{"formula": "TiFeNiAl", "sg": "F-43m", "case": "+4.5% biaxial strain in the (001) plane", "xc": "r²SCAN", "lowest optical phonon frequency at Γ (imaginary shown as negative) [1/cm]": 184.8}
{"formula": "Al1 Ga2 N3", "sg": "I-4m2, No. 119", "case": "biaxially strained by -0.75% in the (110) plane", "xc": "GGA-PBEsol", "total energy per atom referenced to zero strain [meV atom⁻¹]": 1.190, "average in-plane stress (tensile positive) [GPa]": -2.010}
{"formula": "stannite-type Cu2ZnGeTe4", "case": "-3% [110] uniaxial strain", "xc": "r²SCAN", "a [Å]": 5.939, "length of lattice vector c [Å]": 12.18, "density [g/cc]": 5.996, "mean nearest-neighbour distance [Å]": 2.567, "minimum distance from Ge to its nearest neighbors [Å]": 2.631, "longest Ge bond length in the first coordination shell [Å]": 2.647, "expt.": "unstrained Cu2ZnGeTe4 (I-42m): a = 5.999 Å (reported as stannite, Cu/Zn disorder likely, X-ray diffraction); unstrained Cu2ZnGeTe4 (stannite, I-42m): density 6.067 g/cm³ (300 K, X-ray)"}
{"formula": "O6 Sn1 Ta2", "sg": "C2/c, No. 15", "xc": "GGA-PBEsol", "volume [A^3/atom]": 12.9, "expt.": "O6 Sn1 Ta2 (Cc): volume 12.85 Å³/atom (diffraction)"}
{"formula": "Ag1 Se2 Y1", "sg": "P2/m, No. 10", "xc": "DD-RSH-CAM+SOC", "theoretical bandgap [eV]": 2.59}
{"formula": "ordered MgSe0.5Te0.5", "sg": "R3m, No. 160", "case": "biaxially strained by -2.4% in the (0001) plane", "xc": "optB86b-vdW", "theoretical bandgap [eV]": 1.66}
{"formula": "BaRh2GeAs", "sg": "I4mm", "case": "-1.5% biaxial strain in the (001) plane", "xc": "GGA-PBEsol", "volume [A^3/atom]": 20.6}
{"formula": "Y3AsTe2", "sg": "P-3m1", "case": "+1.5% biaxial strain in the (0001) plane", "xc": "PET-OMat-S (machine-learned potential)", "volume [A^3/atom]": 28.0}
{"formula": "Bi1 K1 Se2", "sg": "R3m, No. 160", "case": "3 GPa", "xc": "GGA-PBEsol", "volume [A^3/atom]": 27.9, "expt.": "Bi1 K1 Se2 (R-3m) at ambient pressure: volume 30.22 Å³/atom (298 K, diffraction)"}
{"formula": "Cd2 Hg1 Mg2 Te5", "sg": "R3m, No. 160", "case": "under biaxial strain of -3.6% in the (0001) plane, other dimensions fixed", "xc": "PET-OMat-S (machine-learned potential)", "remark": "without LO-TO splitting", "highest optical phonon frequency at Γ [1/cm]": 284}
{"formula": "Ge8 Si3 Sn1", "sg": "Pmm2, No. 25", "xc": "r2SCAN+SOC", "theoretical bandgap [eV]": 0.26}
{"formula": "B2 Co3 Sc1", "sg": "P6/mmm, No. 191", "case": "under uniaxial strain of +3% in the [11-20] direction, other dimensions fixed", "xc": "HSE", "theoretical bandgap [eV]": 0.00}
{"formula": "barium aluminum tantalate (Ba2AlTaO6)", "sg": "Fm-3m, No. 225", "xc": "TASK", "conduction-band effective mass [m₀]": 0.98}
{"formula": "LaCu2AsP", "sg": "I4mm", "xc": "GGA-PBEsol", "density of electronic states g(E) within roughly 0.2 eV on either side of the Fermi level [states/eV per atom]": 0.337, "G_H [GPa]": 46.29, "VRH Young's modulus [GPa]": 121.2, "elastic tensor component C11 [GPa]": 199.4, "elastic tensor component C12 [GPa]": 49.02, "elastic tensor component C13 [GPa]": 82.88}
{"formula": "Cd1 O6 Pt1 Sn2", "sg": "Cmmm, No. 65", "case": "3 GPa", "xc": "OFR2", "volume [A^3/atom]": 12.4}
{"formula": "IrNiIn4", "sg": "P4/mmm", "xc": "GGA-PBEsol", "compression modulus [GPa]": 105}
{"formula": "Ac2SeSBr2", "sg": "P-4m2", "xc": "PET-OMat-S (machine-learned potential)", "elastic tensor component C44 [GPa]": 7.23, "Poisson's ratio (Hill)": 0.372, "longitudinal wave velocity of the polycrystalline aggregate [km/s]": 3.157, "polycrystalline shear wave velocity [km/s]": 1.425, "θ_D from the mean sound velocity [K]": 148.4}
{"formula": "Al3 Ba3 Ge2 O14 Sb1", "sg": "P321, No. 150", "xc": "GGA-PBEsol", "ε_s": 10.3}
{"formula": "Nb5 Zr2", "sg": "R-3m, No. 166", "xc": "GGA-PBEsol", "elastic tensor component C33 [GPa]": 163.5, "elastic tensor component C44 [GPa]": 32.05, "Poisson's ratio (Hill)": 0.429, "longitudinal wave velocity of the polycrystalline aggregate [km/s]": 4.588, "polycrystalline shear wave velocity [km/s]": 1.621, "θ_D from the mean sound velocity [K]": 206.9}
{"formula": "Ti4Pd3PtGe4", "sg": "P-43m", "xc": "BEEF-vdW", "theoretical bandgap [eV]": 0.59}
{"formula": "K1 La1 Rb1 Sb1 Se4", "sg": "P2/m, No. 10", "xc": "LDA", "theoretical bandgap [eV]": 1.20}
{"formula": "Sc7 Sn4 Zr1", "sg": "I-42m, No. 121", "xc": "GGA-PBEsol", "lowest optical phonon frequency at Γ (imaginary shown as negative) [1/cm]": 80.79}
{"formula": "Ge1 Hf1 Ti1", "sg": "I4/mmm, No. 139", "xc": "SevenNet-l3i5 (machine-learned potential)", "lowest optical phonon frequency at Γ (imaginary shown as negative) [1/cm]": 75.71}
{"formula": "Y6AlGaN2", "sg": "Fm-3m", "case": "+2.25% shear strain between [110] and [001]", "xc": "TM", "density of electronic states g(E) within roughly 0.2 eV on either side of the Fermi level [states/eV per atom]": 0.397, "total energy per atom referenced to zero strain [meV atom⁻¹]": 2.221, "shearing stress [GPa]": 1.478}
{"formula": "LiAgSe", "sg": "F-43m", "xc": "r²SCAN", "formation energy [eV atom⁻¹]": -0.77}
{"formula": "A15 Nb3Sn", "sg": "Pm-3n", "case": "-2% uniaxial strain along [111]", "xc": "GGA-PBEsol", "volume [A^3/atom]": 18.1, "expt.": "unstrained Nb3Sn (Pm-3n): volume 18.64 Å³/atom (diffraction)"}
{"formula": "double perovskite Sr2AlTaO6", "sg": "Fm-3m", "case": "+2.4% uniaxial strain along [001]", "xc": "GGA-PBEsol", "volume [A^3/atom]": 11.9}
{"formula": "AlB2N3", "sg": "P3m1", "case": "at 1.5 GPa", "xc": "HSE", "theoretical bandgap [eV]": 4.48}
{"formula": "mercury tungstate (HgWO4)", "sg": "I4_1/a, No. 88", "xc": "r²SCAN", "theoretical bandgap [eV]": 2.44}
{"formula": "silicon diselenide (SiSe2)", "sg": "I4/mcm, No. 140", "xc": "r2SCAN+D3(BJ)", "formation energy [eV atom⁻¹]": -0.47, "expt.": "SiSe2 (Ibam): formation enthalpy -180 kJ/mol (298 K, thermochemical tables)"}
{"formula": "ordered Mg0.2Cd0.8Se", "sg": "I-4, No. 82", "case": "lattice fixed to that of MgCd4S5", "xc": "HSE", "theoretical bandgap [eV]": 2.30}
{"formula": "Ni1 V1", "sg": "P2_1/m, No. 11", "case": "under uniaxial strain of +1.6% in the [010] direction, other dimensions fixed", "xc": "GGA-PBEsol", "theoretical bandgap [eV]": 0.00}